Simulation summary

Measurements on MgSe (zincblende, F-43m) find a band gap of 4.0 eV. When wurtzite magnesium selenide [P63mc] is calculated with r2SCAN+D3(BJ), the computed band gap is 3.38 eV.
When bulk PbF2 (Fm-3m) is measured, the band gap is 5.84 eV (298 K, reflectance). When a (010)-oriented alpha-lead fluoride surface [Pnma] (7.7-Å-thick slab) is calculated with LAK, the computed band gap is 4.89 eV.
Measurements on SnS2 (P-3m1) find a band gap of 2.27 eV (monolayer). When a two-dimensional structure of 2H-tin disulfide (3 layers thick) is calculated with DFT (PBE), the computed band gap is 1.47 eV.
We ran r2SCAN+rVV10 on a sheet of HfZrSe4 [C2/m] (1 layer) and found that its computed band gap is 0.85 eV.
When a film, in (0001) orientation, of cobalt (thickness of about 8 Å, with substitution of the outermost Co by Fe) is calculated with DFT (PBE), the computed band gap is 0.00 eV.
Experiment gives MnBi2Te4 (R-3m) a band gap of 0.06 eV (film, 2 layers, 7 eV laser ARPES). When a two-dimensional structure of MnBi2Te4 (manganese bismuth telluride) [R-3m] (2 layers thick) is calculated with DFT (LDA), the computed band gap is 0.24 eV.
When GaSe (P63mc) is measured, the band gap is 3.5 eV (film, 1 layer, 77 K, scanning tunnelling spectroscopy). We ran HSE06+D3(BJ) on a sheet of δ-GaSe [P63mc] (2 layers) and found that its computed band gap is 2.34 eV.
Experiment gives CsCl (Pm-3m) a band gap of 8.3 eV. We ran PBE+D3(BJ) on α-CsCl [Pm-3m] and found that its computed band gap is 5.35 eV.
When Ga3Al5Sb8 (gallium aluminum antimonide) [Cm] is calculated with DFT (r2SCAN), the computed band gap is 0.77 eV.
When a (010)-oriented Sn3Ge3SeS2Te3 surface [Cm] (6.2-Å-thick slab) is calculated with revPBE, the computed band gap is 0.60 eV.
As measured, Sc2O3 (Ia-3) has a band gap of 6.3 eV. We ran DFT (PBE) on A-type scandium oxide and found that its computed band gap is 3.44 eV.
When ScSbSe2Te [R3m] is calculated with DFT (LDA), the computed band gap is 0.24 eV.
When MoSe2 (R3m) is measured, the optical gap is 1.54 eV (nanostructure, 1 layer, photoluminescence). When 3R-molybdenum diselenide [R3m] is calculated with PBE+D3(BJ), the computed band gap is 0.72 eV.
In experiments on MoTe2 (P63/mmc), the band gap is 1.0 eV (2H). When 2H-molybdenum ditelluride [P63/mmc] is calculated with hybrid DFT (HSE06), the computed band gap is 1.17 eV.
When the (110) surface of BNbO4 [I41/amd] (4.4 Å film) is calculated with HSE06@PBE, the computed band gap is 4.49 eV.
We ran DFT (PBE) on the (10-10) surface of MgS [P63mc] (10.5 Å film) and found that its computed band gap is 0.33 eV.
Experimentally, bulk TiO2 (anatase, I41/amd) has a band gap of 3.2 eV (bulk). We ran hybrid DFT (HSE06) on a (010)-oriented titanium dioxide surface [Pnma] (5.6-Å-thick slab) and found that its computed band gap is 5.09 eV.
We ran DFT (r2SCAN) on KLiTa2O6 (potassium lithium tantalum oxide) [C2] and found that its computed band gap is 4.76 eV.
We ran HSE03 on a sheet of CdTiBr5Cl and found that its computed band gap is 2.43 eV.
Experiment gives WO3 (phase not stated) a band gap of 2.6 eV (direct). When WO3 [Pm-3m] is calculated with DFT (PBEsol), the computed band gap is 0.55 eV.
In experiments on YTaO4 (P2/c), the band gap is 5.1 eV (powder, absorption edge and luminescence excitation). We ran DFT (PBE) on M'-type yttrium tantalate and found that its computed band gap is 4.07 eV.
We ran DFT (PBE) on Cs4HfZrI12 (cesium hafnium zirconium iodide) [R-3m] and found that its computed band gap is 1.74 eV.
We ran DFT (LDA) on a (010) film of HfTiSi2 (about 10 Å thick (on the ordered crystal's own axes)) and found that its computed band gap is 0.00 eV.
When a (100)-oriented T′-lanthanum cuprate surface [I4/mmm] (4.0-Å-thick slab) is calculated with DFT (PBE), the computed band gap is 0.00 eV.